Simulation summary

Calculations on a substitutional Ga impurity at the Cd site (site 2 of 2) in ZnCdMgS<sub>3</sub> (P3m1) (1 out of 6) with AM05+U yield a calculated widest gap in the density of states around E<sub>F</sub> of 1.384 eV and a calculated energy of the lowest unoccupied state relative to the highest occupied state of 0.000 eV.
Calculations on Al<sub>2</sub>O<sub>3</sub> (R-3) with HSE yield a calculated widest gap in the density of states around E<sub>F</sub> of 7.736 eV and a calculated energy of the lowest unoccupied state relative to the highest occupied state of 7.736 eV. In the lab, Al2O3 (α, R-3c) shows a band gap of 8.7 eV (single crystal).
With GGA-PBEsol, we obtain for a substitutional Be impurity at the B site in calcite-type GaBO<sub>3</sub> (R-3c) (1 out of 8) a calculated widest gap in the density of states around E<sub>F</sub> of 3.955 eV and a calculated energy of the lowest unoccupied state relative to the highest occupied state of 0.000 eV.
With PBE0@PBE, we obtain for a neutral S interstitial in 6H-ZnS (36 atoms per supercell) a calculated widest gap in the density of states around E<sub>F</sub> of 3.440 eV and a calculated energy of the lowest unoccupied state relative to the highest occupied state of 3.440 eV. Experimentally, undoped ZnS (6H, P63mc) has a band gap of 3.84 eV.
Calculations on Ru<sub>4</sub>GeSi<sub>3</sub> (R3) with HSE yield a calculated widest gap in the density of states around E<sub>F</sub> of 0.721 eV and a calculated energy of the lowest unoccupied state relative to the highest occupied state of 0.721 eV.
Calculations on alpha-GaN with r²SCAN yield a calculated widest gap in the density of states around E<sub>F</sub> of 2.340 eV and a calculated energy of the lowest unoccupied state relative to the highest occupied state of 2.340 eV. When it is measured, the band gap is 3.42 eV (wurtzite).
Calculations on a substitutional Pt impurity at the Cu site (site 2 of 2) in PbCu<sub>2</sub>GeS<sub>4</sub> (I-4) (-1.2% biaxial strain in the (001) plane (indexed on the ordered cell), 25% Pt doping) with SCAN yield a calculated widest gap in the density of states around E<sub>F</sub> of 0.563 eV and a calculated energy of the lowest unoccupied state relative to the highest occupied state of 0.000 eV. Experiment gives undoped PbCu2GeS4 (phase not stated) a band gap of 1.55 eV (trigonal).
With r²SCAN, we obtain for SnBaO<sub>3</sub> (Cmmm) (with -1.2% equibiaxial strain applied parallel to (110)) a calculated widest gap in the density of states around E<sub>F</sub> of 1.208 eV and a calculated energy of the lowest unoccupied state relative to the highest occupied state of 1.208 eV. Measurements on unstrained SnBaO3 (cubic perovskite, Pm-3m) find a band gap of 2.95 eV (single crystal, optical transmission).
Calculations on a substitutional Ga impurity at the Cd site in Cd<sub>2</sub>SrPAs (P4mm) (1 out of 12) with r²SCAN yield a calculated widest gap in the density of states around E<sub>F</sub> of 0.644 eV and a calculated energy of the lowest unoccupied state relative to the highest occupied state of 0.000 eV.
Calculations on a neutral B antisite on the P site in AlBNP (P3m1) (36 atoms per supercell) with PBE0 (remark: doubtful) yield a calculated widest gap in the density of states around E<sub>F</sub> of 1.020 eV.
With LDA, we obtain for a substitutional C impurity at the N site (4-fold site) in TiHgN<sub>2</sub> (P3m1) (1 out of 18) (remark: doubtful: the moment doesn't fit the electron count, so bands are partly filled on this k-mesh) a calculated widest gap in the density of states around E<sub>F</sub> of 1.094 eV and a calculated energy of the lowest unoccupied state relative to the highest occupied state of 0.000 eV.
With PBE0, we obtain for a neutral vacant S site in demicheleite-(Cl) (BiSCl) (Pnma) (24 atoms per supercell) a calculated widest gap in the density of states around E<sub>F</sub> of 2.873 eV and a calculated energy of the lowest unoccupied state relative to the highest occupied state of 2.873 eV. Experiment gives undoped BiSCl (Pnma) a band gap of 1.89 eV (experimental value quoted from Springer Materials).
With MS2, we obtain for a neutral vacant Ti site in macedonite (TiPbO<sub>3</sub>) (30 atoms per supercell) a calculated widest gap in the density of states around E<sub>F</sub> of 1.601 eV and a calculated energy of the lowest unoccupied state relative to the highest occupied state of 0.000 eV.
Calculations on an isolated sheet of P with HSE06@PBE yield a calculated widest gap in the density of states around E<sub>F</sub> of 2.654 eV and a calculated energy of the lowest unoccupied state relative to the highest occupied state of 2.654 eV.
Calculations on a neutral O vacancy in NaInO2 (R-3m) (28-atom cell) with HSE06@PBE yield a calculated widest gap in the density of states around E<sub>F</sub> of 2.248 eV and a calculated energy of the lowest unoccupied state relative to the highest occupied state of 2.248 eV. In experiments on undoped NaInO2 (R-3m), the band gap is 3.9 eV (powder).
Calculations on a substitutional Mo impurity at the Ta site in 6H-Ta<sub>2</sub>Ba<sub>4</sub>O<sub>9</sub> (P6<sub>3</sub>/m) (1 out of 4) with r²SCAN yield a calculated widest gap in the density of states around E<sub>F</sub> of 2.833 eV and a calculated energy of the lowest unoccupied state relative to the highest occupied state of 0.540 eV.
With B3LYP, we obtain for Ge5SiN8 (Pm) a calculated widest gap in the density of states around E<sub>F</sub> of 4.508 eV and a calculated energy of the lowest unoccupied state relative to the highest occupied state of 4.508 eV.
With r²SCAN, we obtain for neutral H at an interstitial site in TiBaO<sub>3</sub> (Amm2) (30 atoms per supercell) a calculated widest gap in the density of states around E<sub>F</sub> of 2.363 eV and a calculated energy of the lowest unoccupied state relative to the highest occupied state of 0.000 eV. In the lab, undoped TiBaO3 (perovskite, P4mm) shows a band gap of 3.3 eV (approximate).
With PBE+D3(BJ), we obtain for a substitutional Cl impurity at the S site (next to 3 Ti) in SnTiS<sub>4</sub> (P-3m1) (1 out of 16) a calculated widest gap in the density of states around E<sub>F</sub> of 0.457 eV and a calculated energy of the lowest unoccupied state relative to the highest occupied state of 0.000 eV.
With r2SCAN+D3(BJ), we obtain for a substitutional I impurity at the Te site in GaInSeTe (R3m) (1 out of 7) a calculated widest gap in the density of states around E<sub>F</sub> of 0.850 eV and a calculated energy of the lowest unoccupied state relative to the highest occupied state of 0.000 eV.
With PBE+D3, we obtain for a neutral S antisite on the Se site in a sheet of In<sub>2</sub>SeS (36 atoms per supercell) a calculated widest gap in the density of states around E<sub>F</sub> of 1.776 eV and a calculated energy of the lowest unoccupied state relative to the highest occupied state of 1.776 eV.
Calculations on a neutral vacant As site (site 1 of 5) in Al<sub>8</sub>P<sub>3</sub>As<sub>5</sub> (Cm) (32 atoms per supercell) with HSEsol yield a calculated widest gap in the density of states around E<sub>F</sub> of 0.598 eV and a calculated energy of the lowest unoccupied state relative to the highest occupied state of 0.000 eV.
Calculations on InTlP<sub>2</sub>S<sub>7</sub> (C2) with HSE06@PBE yield a calculated widest gap in the density of states around E<sub>F</sub> of 2.786 eV and a calculated energy of the lowest unoccupied state relative to the highest occupied state of 2.786 eV.
Calculations on WSSe (P-6m2) with r2SCAN+rVV10 yield a calculated widest gap in the density of states around E<sub>F</sub> of 0.930 eV and a calculated energy of the lowest unoccupied state relative to the highest occupied state of 0.930 eV. As measured, WSSe (P3m1) has an optical gap of 1.9 eV (film, 1 layer, 0 K, photoluminescence).